| Compound | Space group | System | lab value | Method | Remark | Theoretical band gap [eV] |
|---|---|---|---|---|---|---|
| ScGa$_2$Al$_3$N$_6$ | #156 | - | - | HSEsol | - | 3.56 |
| Ag2Bi | P6/mmm | - | - | PW91 | - | 0.00 |
| Ga2AlN3 | P3m1 | +1.5% biaxial strain in the (0001) plane | Ga2AlN3 (alloy, P63mc): band gap = 4.09 eV (film, photoluminescence peak) | HSE06@PBE | - | 3.58 |
| WTa$_3$N$_2$ | #44 | - | - | LAK | - | 0.00 |
| AlBNP | #187 | +3% strain applied along the [11$\bar{2}$0] axis | - | PBE0@PBE | - | 1.00 |
| MnPt3Ni2 | P2/m | - | - | PBEsol | - | 0.00 |
| Ti$_9$Nb | #187 | at 20 gigapascals | Nb0.1Ti0.9 (alloy) at ambient pressure: band gap = 0 eV (a metal, no gap) | PBEsol | - | 0.00 |
| AlH3 | R-3c | +2% uniaxial strain along [0001], other dimensions held | unstrained AlH3 (R-3c): optical gap = 3.72 eV (powder, UV-vis diffuse reflectance absorption edge) | GW (G0W0@PBE) | - | 4.00 |
| A15 Nb$_3$Al | #223 | (110) plane strained biaxially by +0.5% | unstrained Nb3Al (Pm-3n): band gap = 0 eV (a metal, no gap) | r²SCAN | - | 0.00 |
| cubic K$_3$Bi | - | - | - | B3LYP | - | 1.18 |
| cubic perovskite LaAlO$_3$ | - | (111) plane strained biaxially by +3% | unstrained LaAlO3 (perovskite): band gap = 5.6 eV (d-state bandgap) | PBE | - | 3.29 |
| Na$_6$SnWO$_8$ | #3 | (001) plane strained biaxially by +1.2% | - | PBEsol | - | 2.57 |
| ScGe2GaSe5 | P3m1 | - | - | vdW-DF-cx | - | 0.00 |
| MoSSe | #164 | +1.5% strain applied along the [0001] axis | MoSSe (Janus 1H monolayer, P3m1): optical gap = 1.75 eV (monolayer, 77 K, photoluminescence) | LDA | - | 0.60 |
| ZrMoN$_2$ | #164 | (0001) plane strained biaxially by -3% | - | PBEsol | - | 0.00 |
| Ge$_3$CO$_8$ | #5 | - | - | HSE03 | - | 5.15 |
| LiNiH$_2$ | #123 | at 10 gigapascals | - | r²SCAN | - | 0.00 |
| ordered Cd$_{0.5}$Zn$_{0.5}$O | #31 | - | - | PBE0@PBE | - | 2.17 |
| Rb2PtC2 | P-3m1 | - | - | HSE06@PBE | - | 1.85 |
| SnSi$_5$Ge$_6$ | #156 | (0001) plane strained biaxially by +3% | - | PBE0 | doubtful: the step to a band edge, which was taken from another method's bands, may not hold here | 0.00 |
| Y$_3$AlO$_6$ | #8 | (001) plane strained biaxially by -2.4% | - | HSE06@PBE | - | 5.69 |
| GeZrO4 | P-4m2 | on the lattice of HfZrO4 | - | GW (G0W0@LDA) | - | 0.73 |
| Sr4ZrTi3O12 | Pmmm | +1% biaxial strain in the (010) plane | - | r2SCAN0 | - | 4.50 |
| RbBaI$_3$ | #62 | - | - | PBE | - | 3.54 |
| BaAuBi | #194 | - | - | PBEsol | - | 0.00 |
| La$_2$YLuO$_6$ | #156 | (0001) plane strained biaxially by -1% | - | B3LYP | - | 5.43 |
| 4H-Ge | - | relaxed from P63/mmc | - | r²SCAN | - | 0.24 |
| cubic PbTiO3 | Pm-3m | at 8 GPa | - | HSE06 | - | 2.62 |
| LiF | Fm-3m | at 6 GPa | LiF (Fm-3m) at ambient pressure: band gap = 13.6 eV (direct, at zone centre) | LAK | - | 11.00 |
| ZrN | #194 | (10$\bar{1}$0) plane strained biaxially by +2.25% | unstrained ZrN (Fm-3m): band gap = 0 eV (a metal, no gap) | r²SCAN | - | 0.00 |
| Ge5Si11 | Pm | - | - | r2SCAN0 | - | 1.60 |
| 4H-SiC | P63mc | -1% biaxial strain in the (11-20) plane | unstrained SiC (4H, P63mc): band gap = 3.26 eV (indirect) | GW (G0W0@PBE) | - | 3.00 |